DFT results

HSE06 gives triclinic Li3Cu3Zn2Al6SeS13 (No. 1) a volume of 19.4 Å³ per atom. r2SCAN+rVV10 predicts that monoclinic CoTe3 (No. 14) has a volume of 23.7 Å³ per atom. r2SCAN+rVV10 gives monoclinic Mg3Mn(BF4)8 (No. 12) a volume of 11.1 Å³ per atom. r2SCAN gives orthorhombic Ba2Y3Ge4 (No. 62) a volume of 28.0 Å³ per atom. r2SCAN gives GdZr7O15F (P1) a volume of 12.1 Å³ per atom. PBEsol gives tetragonal Ni3Be2 (No. 123) a volume of 8.9 Å³ per atom. r2SCAN predicts that Ca12Te4O25 (P1) has a volume of 14.0 Å³ per atom. r2SCAN+rVV10 gives trigonal Ga38As33 (No. 157) (NSP calculation) a volume of 22.7 Å³ per atom. r2SCAN gives tetragonal FeNi2 (No. 139) a volume of 10.9 Å³ per atom. r2SCAN gives hexagonal La3Ge5 (No. 190) a volume of 24.9 Å³ per atom. r2SCAN+rVV10 gives 4H(a)-TaSe2 a volume of 22.3 Å³ per atom. Experimentally, TaSe2 (P63/mmc) has a volume of 21.67 Å³/atom (diffraction). r2SCAN gives Li2ZnF4 (Cmmm) a volume of 10.3 Å³ per atom. r2SCAN predicts that rhombohedral TaPt12Sn3 (No. 166) has a volume of 16.2 Å³ per atom. r2SCAN gives trigonal Ti3N4 (No. 164) a volume of 9.5 Å³ per atom. r2SCAN predicts that monoclinic Ag2HgGeS4 (No. 7) has a volume of 23.2 Å³ per atom. PBEsol gives monoclinic Ir4GaGe3 (No. 6) a volume of 15.5 Å³ per atom. HSE06 predicts that rhombohedral Ge9Si8 (No. 166) has a volume of 24.7 Å³ per atom. r2SCAN gives orthorhombic Sc4Mg2HfTaAs8 (No. 65) a volume of 20.1 Å³ per atom. r2SCAN gives monoclinic KHf8C2N8 (No. 10) a volume of 14.0 Å³ per atom. r2SCAN+U+rVV10 gives Mo2O5F2 (P1) a volume of 14.0 Å³ per atom. r2SCAN gives tetragonal W2Ni9Pt (No. 139) a volume of 11.6 Å³ per atom. r2SCAN gives triclinic GdIn31O48 (No. 1) a volume of 13.3 Å³ per atom. r2SCAN predicts that orthorhombic NiFe4Te4 (No. 25) has a volume of 21.7 Å³ per atom. r2SCAN+rVV10 gives orthorhombic CuInTe2 (No. 19) a volume of 29.6 Å³ per atom. In experiments on CuInTe2 (I-42d), the volume is 29.33 Å³/atom (diffraction). r2SCAN gives tetragonal PbHf24Si7O64 (No. 111) a volume of 10.7 Å³ per atom. r2SCAN+U gives hexagonal KMnP3O9 (No. 188) a volume of 14.0 Å³ per atom. r2SCAN+rVV10 predicts that tetragonal Ta17Se3S4 (No. 129) has a volume of 17.8 Å³ per atom. r2SCAN+rVV10 predicts that Ba2Nd2Cd2H (I-4) has a volume of 31.9 Å³ per atom. r2SCAN gives tetragonal YTaO4 (No. 141) a volume of 14.6 Å³ per atom. Experiment gives YTaO4 (P2/c) a volume of 12.25 Å³/atom (diffraction). r2SCAN+U gives rhombohedral Al3CrO6 (No. 146) a volume of 8.8 Å³ per atom. r2SCAN+rVV10 gives cubic K2Pd (No. 225) a volume of 37.6 Å³ per atom. r2SCAN+U gives orthorhombic Bi2Mg6O9 (No. 39) a volume of 11.7 Å³ per atom.